Within DFT-PBEsol, Al in I4/mmm is found to have a volumetric mass density of 2.760 g/cc. As measured, Al (fcc, Fm-3m) has a density of 2.7 g/cm³.

Within DFT-HSE06, a neutral S vacancy (site 9 of 9) in a sheet of HfSn4S9Se (30-atom cell) is found to have an E_vac − E_CBM of 5.02 eV.

The (11-20) surface of SmCuO2 in R-3m (3.6 Å film) was studied in DFT-r2SCAN, where its maximum site-projected spin moment equals 4.929 μB.

BiO2 in C2/c was studied in vdW-DF2, where its computed band gap equals 1.34 eV. When BiO2 (C2/c) is measured, the optical gap is 2.0 eV (at an unstated temperature).

ScV3O6 in R3 was studied in PBEsol+DMFT, where its largest long-lived d-shell local moment in the paramagnetic state equals 1.919 μB and its largest instantaneous d-shell magnetic moment equals 2.144 μB.

Within DFT-r2SCAN, the (010) surface of Cu2CdGeS3Te in Cm, monoclinic (11.9 Å film) is found to have a γ_surf of 0.50 J/m2.

TiVC2 in P6_3/mmc, hexagonal was studied in DFT-r2SCAN, where its volume equals 9.5 A^3/atom.

Pb_i⁰ in Pb6SSe4Te in P1, triclinic (36-atom cell) was studied in DFT-PBEsol (remark: doubtful: it relaxed to a cell whose proportions differ from the given one's by over 8%), where its computed energy gap between occupied and unoccupied states equals 0.000 eV.

The (11-20) surface of ScTlGeBr6 in P312, trigonal (7.0 Å film) was studied in HISS+SOC, where its computed band gap equals 4.24 eV.

The (001) surface of CuPdBiSe3 in P2_12_12_1, orthorhombic (13.3 Å film) was studied in DFT-HSE06, where its average distance from each atom to its closest neighbor equals 2.452 Å, its film thickness measured between the outermost atomic centers equals 11.42 Å and its minimum distance between any two atoms equals 2.335 Å.

Within DFT (LDA), Pb_Zr (6-fold site) in Zr3AlC2 MAX phase in P6_3/mmc, hexagonal (1 in 18) is found to have an average DOS within approximately ±0.4 eV of the Fermi level of 0.364 states/eV per atom.

The (11-20) surface of LiBaP in P6_3/mmc, hexagonal (11.2 Å film) was studied in WC, where its E_vac − E_CBM equals 2.35 eV.

Within DFT-r2SCAN, C_N (next to 4 Hf, 1 Nb and 1 W) in HfNb2WN2 in P4mm, tetragonal (1 in 8) is found to have a substitution energy E_sub of 1.69 eV.

Within DFT-r2SCAN, Ga substituting for Si (site 2 of 4) in Ba2Mg3Si4 in P-1 (1 in 16) is found to have an average DOS within approximately ±0.4 eV of the Fermi level of 0.228 states/eV per atom.

Within DFT-r2SCAN, the (100) surface of W3Al8 in C2/m, monoclinic (13.4 Å film) is found to have an average DOS within approximately ±0.2 eV of the Fermi level of 0.437 states/eV per atom.

Within MS0, V_Te⁰ (next to 3 Ga and 3 Ge) in InGeGaTe3 in P3m1, trigonal (24-atom cell, from the pure elements) (remark: doubtful: it includes the strain energy of another functional's geometry) is found to have an energy of formation of 1.70 eV.

Within DFT-PBEsol, S_Se in strontium selenite in Pnma, orthorhombic (1 in 8) is found to have a substitution energy E_sub of -1.50 eV.

ordered Ta0.25Nb0.75Pt2 in Immm, orthorhombic was studied in DFT-HSE06, where its computed band gap equals 0.00 eV.

In2Ga2PSb3 in R-3m was studied in PET-OMAD-S (machine-learned potential), where its volume equals 23.4 A^3/atom.

Within DFT-HSE06, Zr2PdGa in P4/mmm, tetragonal is found to have an average DOS within approximately ±0.2 eV of the Fermi level of 0.599 states/eV per atom.

Within DFT-HSE06, the (100) surface of LiAgSO4 in I-4 (5.1 Å film) is found to have an average distance from each atom to its closest neighbor of 1.640 Å, a film thickness measured between the outermost atomic centers of 4.656 Å and a minimum distance between any two atoms of 1.452 Å.

Within DFT-HSE06, SrAgTaS4 in P2_1/m, monoclinic (remark: doubtful: it relaxed to a cell whose proportions differ from the given one's by over 8%) is found to have a computed band gap of 3.15 eV.

Cd_Ga in Ag2GaBO4 in I-4, tetragonal (1 in 5) was studied in SCAN+rVV10, where its total magnetic moment per cell equals 1 μB and its maximum site-projected spin moment equals 0.086 μB.

V_O⁰ (next to 2 Hf and 1 Ir) in Hf2WIrO8 in Cmmm, orthorhombic (24-atom cell) was studied in PBEsol+SOC, where its total magnetic moment per cell equals 0.079 μB and its maximum site-projected spin moment equals 0.046 μB.

The (010) surface of SrTaF7 in P21/m (3.6 Å film) was studied in MS-PBEl, where its E_vac − E_CBM equals 2.49 eV.

An isolated sheet of ordered Hf0.75Zr0.25S0.5Se1.5 in Pm, monoclinic (2 layers) was studied in HSE06+D3, where its computed band gap equals 1.26 eV.

Within DFT-PBEsol, RuIr6Ga in P4/mmm, tetragonal is found to have a cell length a of 3.818 Å and a c of 7.660 Å.

S_Te (site 2 of 2) in scandium monotelluride in P6_3/mmc, hexagonal (25% S) was studied in OFR2 (remark: doubtful: the average over energy may be far from the value at the Fermi level itself, and can even change the other way), where its average DOS within approximately ±0.4 eV of the Fermi level equals 0.715 states/eV per atom.

Within r²SCAN+D3(BJ), GeSbSe3 in R-3 is found to have a bulk modulus K of 29 GPa.

Ge substituting for Fe in B2 CoFe in Pm-3m (1 in 16) was studied in DFT (LDA), where its average DOS within approximately ±0.4 eV of the Fermi level equals 1.061 states/eV per atom, its spin polarization near E_F equals -64.92 %, its total magnetic moment per cell equals 65.24 μB and its maximum site-projected spin moment equals 2.582 μB.

Within DFT-HSE06, Au_Ag in NiAgCu2In2 in P3m1, trigonal (1 in 6) is found to have a substitution energy E_sub of -0.37 eV.

Within DFT-PBEsol, the (110) surface of GdHg in Pm-3m, cubic (7.8 Å film) is found to have an average distance from each atom to its closest neighbor of 3.161 Å, a film thickness measured between the outermost atomic centers of 5.179 Å and a minimum distance between any two atoms of 3.142 Å.